DFT results

intermetallic TiMoMn₂ in Fm3̄m
functional: r2SCAN
compression modulus: 245 GPa

titanium molybdenum telluride (TiMo₂Te₄) in C2/m
functional: r2SCAN+rVV10
compression modulus: 71 GPa

LuWN3 in Pnma
functional: r2SCAN
compression modulus: 268 GPa

barium manganese tantalum oxide (Ba₃Mn₂Ta₂O₁₂) in Pn3̄m
functional: r2SCAN+U
compression modulus: 181 GPa

titanium triselenide in P2₁/m
functional: r2SCAN+rVV10
compression modulus: 39 GPa

rhombohedral bismuth iron oxide
functional: r2SCAN+rVV10
compression modulus: 122 GPa
measured: bulk modulus = 100 GPa (powder, synchrotron XRD in a diamond anvil cell at room temperature)

SiP2O7 in P21
functional: r2SCAN
compression modulus: 111 GPa

Cu5FeSc2Ga3AlO13 in P3m1
functional: r2SCAN+U
compression modulus: 171 GPa